At the r2SCAN+U level, BaMn₃P₃O₁₂ (Imma, orthorhombic) shows a V/N of 12.9 Å³ per atom. Measurements on it find a volume of 12.76 Å³/atom (296 K, diffraction).
According to r2SCAN, V₃CuO₈ (P1̄, triclinic) has a V/N of 12.6 Å³ per atom.